First-principles data

Ni4SiGe3 (Pm) was studied in DFT-PBE, where its volume equals 13.3 Å³ per atom.
Within DFT-r2SCAN, Si3 Sn1 (P-4m2, tetragonal) (biaxial ε_∥ = +2%, (110) plane) is found to have a volume of 23.9 Å³ per atom.
Co4 Fe1 (C2/m, monoclinic) was studied in DFT-PBEsol, where its volume equals 10.6 Å³ per atom.
Ca2 O5 Sc2 (Ima2, orthorhombic) was studied in DFT-r2SCAN, where its volume equals 13.6 Å³ per atom.
Within DFT (LDA), cubic Mg2Sn is found to have a volume of 24.5 Å³ per atom. Experimentally, it has a volume of 25.73 Å³/atom (diffraction).
Fe2 Lu1 O4 (R-3m, rhombohedral) ((10-10)-layered antiferromagnetic order) was studied in DFT-PBEsol, where its volume equals 11.8 Å³ per atom. In experiments on Fe2 Lu1 O4 (R-3m), the volume is 12.34 Å³/atom (diffraction).
Ag3 Cu1 In4 (Pmm2, orthorhombic) was studied in DFT-PBE, where its volume equals 21.3 Å³ per atom.
Within vdW-DF-C09, InGaAsSb (Cm) is found to have a volume of 29.0 Å³ per atom.
Within PW91, O2 Pb1 S1 Ti1 (P4mm, tetragonal) (P = 5 GPa) is found to have a volume of 16.2 Å³ per atom.
ScHO2 (Cmc21) was studied in r²SCAN+D3(BJ), where its volume equals 10.5 Å³ per atom.
Within MACE-MPA-0 (machine-learned potential), Co3 Mn1 Pb1 Sn3 (R3, rhombohedral) is found to have a volume of 17.1 Å³ per atom.
B7 In1 N8 (Amm2, orthorhombic) was studied in rev-vdW-DF2, where its volume equals 9.7 Å³ per atom.
Within DFT-PBEsol, In4 N1 P2 Sb1 (Cm, monoclinic) is found to have a volume of 24.4 Å³ per atom.
Y2CoAl8 (P4/mmm) (at 15 GPa) was studied in rSCAN, where its volume equals 15.7 Å³ per atom.
Au1 Sb1 Sn8 (C222, orthorhombic) (biaxial ε_∥ = +2.25%, (001) plane) was studied in DFT-r2SCAN, where its volume equals 28.2 Å³ per atom.
O4 S1 Zn1 (F-43m, cubic) (P = 1.5 GPa) was studied in DFT-PBEsol, where its volume equals 19.3 Å³ per atom. In experiments on O4 S1 Zn1 (Pnma) at ambient pressure, the volume is 11.48 Å³/atom (diffraction).
Within DFT-PBE, BiGaO3 (C2/m) (-0.8% uniaxial strain along [001]) is found to have a volume of 13.8 Å³ per atom.
rock salt HfC (Fm-3m, cubic) was studied in DFT-PBE, where its volume equals 12.5 Å³ per atom.
β-SnS (Cmcm) was studied in DFT (LDA), where its volume equals 22.3 Å³ per atom. As measured, SnS (Pnma) has a volume of 24.31 Å³/atom (diffraction).
ScRh6C2Se2 (Pm) was studied in PET-MAD-S 1.6 (machine-learned potential), where its volume equals 14.5 Å³ per atom.
Ge1 Si2 Sn1 (P-4m2, tetragonal) (biaxial ε_∥ = +2.4%, (001) plane) was studied in PET-OMat-S (machine-learned potential), where its volume equals 25.6 Å³ per atom.
Within DFT-r2SCAN, Ag3 As1 (Pmm2, orthorhombic) (biaxial ε_∥ = -1%, (001) plane) is found to have a volume of 17.8 Å³ per atom.
Within SevenNet-l3i5 (machine-learned potential), Al2 La1 O6 Y1 (R32, rhombohedral) is found to have a volume of 10.8 Å³ per atom.
4H-GeC (P63mc) (+1% biaxial strain in the (0001) plane) was studied in SCAN, where its volume equals 12.2 Å³ per atom.
Au2 In1 (P63/mmc, hexagonal) was studied in DFT-PBEsol, where its volume equals 18.6 Å³ per atom.
Within DFT-PBE, Co1 Pd1 (P-3m1, trigonal) (remark: not the ground state) is found to have a volume of 13.3 Å³ per atom.
C1 N4 Si2 (Aea2, orthorhombic) (biaxial ε_∥ = +1.2%, (001) plane) was studied in GFN1-xTB (tight binding), where its volume equals 14.5 Å³ per atom.
YAlO3 (R-3) was studied in MACE-MPA-0+D3(BJ) (machine-learned potential), where its volume equals 11.3 Å³ per atom. As measured, YAlO3 (P63/mmc) has a volume of 12.34 Å³/atom (diffraction).
HfTiO4 (I-4m2) (+2% uniaxial strain along [001]) was studied in DFT-PBEsol, where its volume equals 12.7 Å³ per atom.
Co2Ni3Si10 (C2/m) was studied in GFN1-xTB (tight binding), where its volume equals 14.3 Å³ per atom.
Within GFN1-xTB (tight binding), SiC (Pmma) is found to have a volume of 11.6 Å³ per atom. In the lab, SiC (R3m) shows a volume of 10.33 Å³/atom (diffraction).
Mo1 N2 W1 (Pmm2, orthorhombic) was studied in DFT-PBEsol, where its volume equals 10.0 Å³ per atom.